[DFT-HSE06] cubic CeO2: volume per atom = 13.1 Å3/atom; vs measured: volume 13.20 Å³/atom (diffraction)
[DFT-r2SCAN] Mg2Co5B4 (Fmmm): volume per atom = 10.2 Å3/atom
[DFT-r2SCAN] LiGaSi (No. 216): volume per atom = 16.5 Å3/atom; vs measured: volume 18.83 Å³/atom (diffraction)
[r2SCAN+rVV10] CrF3 (R-3c): volume per atom = 11.3 Å3/atom
[DFT-r2SCAN] Al2Si2O7 (No. 15): volume per atom = 10.5 Å3/atom
[DFT-r2SCAN] Fe5Ni7 (C2/m): volume per atom = 11.1 Å3/atom
[DFT-r2SCAN] Ti2Nb2C3 (C2/m): volume per atom = 12.1 Å3/atom
[DFT-PBEsol] Zr5H8 (I4/m): volume per atom = 10.2 Å3/atom
[DFT-r2SCAN] Th6Mn23-type Zr6Fe23 (Fm-3m): volume per atom = 14.0 Å3/atom; vs measured: volume 13.77 Å³/atom (diffraction)
[DFT-r2SCAN] B1 MgTe: volume per atom = 26.3 Å3/atom; vs measured: MgTe (P63mc): volume 32.42 Å³/atom (diffraction)
[DFT-r2SCAN] CaMnBi2 (No. 129): volume per atom = 28.3 Å3/atom; vs measured: volume 28.05 Å³/atom (diffraction)
[r2SCAN+rVV10] YAlTeO6 (No. 163): volume per atom = 11.8 Å3/atom